DFT results

When BaCu2GeS4 (P3121) is measured, the band gap is 2.49 eV (UV-vis diffuse reflectance). According to r2SCAN0, BaCu2GeS4 (P3121) has a calculated bandgap energy of 3.49 eV.
According to HISS, KBaB5O9 (P21/c) (on the r2SCAN structure) has a calculated bandgap energy of 7.64 eV.
As measured, Dy2S3 (Pnma) has a band gap of 1.77 eV (orthorhombic). According to HSE06, alpha-Dy2S3 (geometry optimized with r2SCAN) (remark: 4f levels left out) has a calculated bandgap energy of 1.46 eV.
At the HSE06 level, rock-salt LaN (Fm-3m) shows a calculated bandgap energy of 0.73 eV.
In the lab, SmCsGeSe4 (P212121) shows a band gap of 2.2 eV (orthorhombic). According to B3LYP, orthorhombic SmCsGeSe4 (P212121, orthorhombic) (remark: 4f levels left out) has a calculated bandgap energy of 2.93 eV.
As measured, HfSrO3 (Pnma) has a band gap of 6.1 eV (film, spectroscopic ellipsometry). According to HSE06, orthorhombic perovskite HfSrO3 (Pnma, orthorhombic) has a calculated bandgap energy of 5.86 eV.
In the lab, InNaO2 (R-3m) shows a band gap of 3.9 eV (rhombohedral delafossite, powder, diffuse reflectance spectroscopy). According to HSE06 with spin-orbit coupling, rhombohedral InNaO2 (R-3m, rhombohedral) (geometry optimized with r2SCAN) has a calculated bandgap energy of 3.59 eV.
Experiment gives YN (Fm-3m) a band gap of 1.5 eV. According to LC-ωPBE, B1 YN (geometry optimized with r2SCAN) has a calculated bandgap energy of 5.75 eV.